Simulation summary

With DFT-LDA, we obtain for orthorhombic NaLaTi₂Se₆ in No. 38 (remark: doubtful: it includes the strain energy of another functional's geometry) a ΔHf of -1.1 eV/atom. Calculations on rock salt indium nitride in No. 225 with DFT (PBE) yield a modulus of rigidity (Hill average) of 95.23 GPa, an aggregate Young's modulus Y (VRH) of 238.2 GPa, an elastic constant C11 of 251.8 GPa, an elastic constant C12 of 113.2 GPa, an elastic constant C44 of 117.8 GPa and a Poisson's ratio from the Hill-averaged bulk and shear moduli of 0.251. Calculations on orthorhombic CaMgAsBr in No. 25 with GW (G0W0 from PBE) yield a calculated band gap of 1.9 eV. Calculations on V3MoO6 in R3 (+2.4% biaxial strain in the (0001) plane, other dimensions held) with DFT (PBEsol) (remark: doubtful) yield an electronic density of states near the Fermi level (within about 0.2 eV) of 0.415 states/eV per atom, a spin polarization ratio near the Fermi energy of 52.15 %, a max. atomic spin moment ms of 1.275 μ_B, a strain energy of 15.53 meV per atom and a mean in-plane stress σ∥ (positive = tensile) of 10.45 GPa. With DFT (PBE), we obtain for rhombohedral SnMgSe₂ in No. 166 (remark: without LO-TO splitting) an ω_max(Γ) of 224 1/cm. Calculations on hexagonal Ge₃Si₃N₈ in No. 174 (-1% (0001) biaxial strain) with PBE+D3 yield a strain energy of 3.257 meV per atom and a mean in-plane stress σ∥ (positive = tensile) of -4.558 GPa. With DFT (PBE), we obtain for orthorhombic TiVO₄ in No. 44 (remark: doubtful: differences from other cells or methods may come from unequal k-meshes, smearings or other settings) a spin polarization ratio near the Fermi energy of 94.17 %. Calculations on CdZnO2 in P3m1 (-1.5% uniaxial strain along [0001]) with DFT (PBEsol) yield a strain energy of 1.068 meV per atom and a uniaxial normal stress (compression negative) of -1.554 GPa. With DFT (PBE), we obtain for tetragonal CoNiAl₂ in No. 123 a unit-cell edge length a of 4.053 Å, a unit-cell parameter c of 2.902 Å, a volumetric mass density of 5.976 g/cm³ and a mean nearest-neighbor separation of 2.493 Å. Calculations on triclinic Zr₃Ge₃Si₆N₁₆ in No. 1 with PET-OMat-S+D3(BJ) (machine-learned potential) yield a frequency of the lowest Γ-point optical mode (negative values denote imaginary frequencies) of 105.6 1/cm. With MACE-MPA-0 (machine-learned potential), we obtain for tetragonal Hg₄MgSeTe₄ in No. 82 (uniaxial [110] strain of -1.5%) a V/N of 35 Å³/atom. Calculations on B2NAs in P-4m2 (-1% uniaxial strain along [001]) with GFN1-xTB (tight binding) yield a strain energy of 1.015 meV per atom and a uniaxial normal stress (compression negative) of -3.379 GPa. With MACE-MPA-0 (machine-learned potential), we obtain for monoclinic PtPd₂Ni₃Si₃ in No. 6 a modulus of rigidity (Hill average) of 45.93 GPa and an aggregate Young's modulus Y (VRH) of 126.2 GPa. With DFT (PBE), we obtain for monoclinic In₂ScAlN₄ in No. 8 an incompressibility of 140 GPa. With DFT (PBEsol), we obtain for an isolated sheet of Tl₄O₃ a unit-cell edge length a of 3.472 Å, a lattice parameter b of 7.562 Å, a mean nearest-neighbor separation of 2.353 Å, a distance between the outermost atomic planes of 7.473 Å, a d_min(O–first shell) of 2.234 Å and a distance from O to its farthest first-shell neighbor of 2.808 Å. Calculations on rhombohedral Zr₃Si₃N₈ in No. 146 (-2.4% (0001) biaxial strain) with PET-OMAD-S (machine-learned potential) yield a V/N of 11 Å³/atom. Calculations on rhombohedral ScZnAlO₄ in No. 160 (-2% (0001) biaxial strain) with rigid-ion Morse (force field) yield a strain energy of 8.492 meV per atom and a mean in-plane stress σ∥ (positive = tensile) of -6.629 GPa. With DFT (r2SCAN), we obtain for orthorhombic Tl₃B₂Ta₂NbO₁₂ in No. 38 (keeping the K₃B₂Ta₂NbO₁₂ lattice) a mean nearest-neighbor separation of 1.840 Å and an average distance from the Tl site to its 17 nearest neighbors of 3.082 Å. Calculations on hexagonal MnFeSb in No. 189 (keeping the MnFeAs lattice) with SCAN yield a net magnetization of 1.5 Bohr magnetons per atom. Calculations on SrIn2As2 in P63/mmc (-2.4% uniaxial strain along [11-20]) with SCAN (remark: doubtful: the gap is so narrow that the bands may be crossed or inverted) yield a calculated band gap of 0.0 eV. With HSE06@PBE, we obtain for 3C-gallium phosphide a calculated band gap of 2.3 eV. Experiment gives it a band gap of 2.24 eV (300 K). With MS2, we obtain for monoclinic BST50 in No. 6 (uniaxial [010] strain of +2.25%) (remark: doubtful: the cells may differ in a second way, such as a distortion that only some of them made, so their differences needn't come from the stated change) a calculated lowest direct bandgap of 2.521 eV. As measured, BaSrTi2O6 (alloy, Pm-3m) has a smallest direct gap of 3.96 eV (film, optical transmittance). With DFT (PBEsol), we obtain for tetragonal BaSrHf₂O₆ in No. 123 (keeping the BaSrTi₂O₆ lattice) an average electron effective mass of 0.41 m₀. With HSE06@PBE, we obtain for rhombohedral tungsten disulfide (at p = 3 GPa) a calculated lowest direct bandgap of 2.539 eV. Measurements on WS2 (3R, R3m) at ambient pressure find a smallest direct gap of 2.06 eV (77 K, A exciton transition energy, exciton binding not added). With hybrid DFT (HSE06), we obtain for an isolated sheet of Zr₂SnPtS₈ a VBM depth below vacuum of 6.8 eV. Calculations on trigonal Sn₂SSe₃ in No. 164 (P3̄m1-ordered, unlike-pair fraction 12%) with PBE+D3(BJ) yield a calculated band gap of 0.5 eV. With DFT (PBEsol), we obtain for triclinic SnGeSi₂O₈ in No. 1 a V/N of 15 Å³/atom. With DFT-LDA, we obtain for hexagonal Mg₂Bi in No. 187 an electronic density of states near the Fermi level (within about 0.2 eV) of 0.500 states/eV per atom, a Fermi velocity averaged over the Fermi surface of 9.077 10⁵ m/s and a relative energy vs. the P6/mmm polymorph of -48.14 meV per atom. With DFT (PBEsol), we obtain for gray arsenic a V/N of 21 Å³/atom. In experiments on it, the volume is 21.52 Å³/atom (299 K, diffraction). Calculations on SrGa2ZrO6 in R32 with DFT (PBE) yield an average electron effective mass of 0.73 m₀. With PET-OMat-S+D3(BJ) (machine-learned potential), we obtain for hexagonal GaNbC₂ in No. 186 an elastic constant C44 of 34.81 GPa, a Poisson's ratio from the Hill-averaged bulk and shear moduli of 0.355, a longitudinal wave velocity of the polycrystalline aggregate of 6.212 km s⁻¹, an aggregate shear-wave velocity VS of 2.941 km s⁻¹ and an elastic-constant Debye temperature TD of 413.7 K. Calculations on B2 TiNi in Pm-3m with MACE-MPA-0 (machine-learned potential) yield a V/N of 14 Å³/atom. Experiment gives TiNi (P21/m) a volume of 13.68 Å³/atom (diffraction).